## lithium hexafluoromanganate(IV) (space group P4₂/mnm, #136)
DFT (r2SCAN) results
remark: doubtful: it includes the strain energy of another functional's geometry
formation energy: -2.93 eV per atom

## ScCu₂InO₄ (space group P3̄m1, #164)
PBE+U+D3(BJ)-ATM results
calculated band gap: 1.31 eV

## ordered Cd₀.₂₅Zn₀.₇₅O (space group Cm, #8)
DFT (r2SCAN) results
calculated band gap: 0.72 eV
lab value: Cd0.25Zn0.75O (alloy, P63mc): band gap 2.46 eV (film, near-band-edge luminescence)

## ScInGa2Al2N6 (space group Cm)
DFT-PBEsol results
calculated band gap: 2.00 eV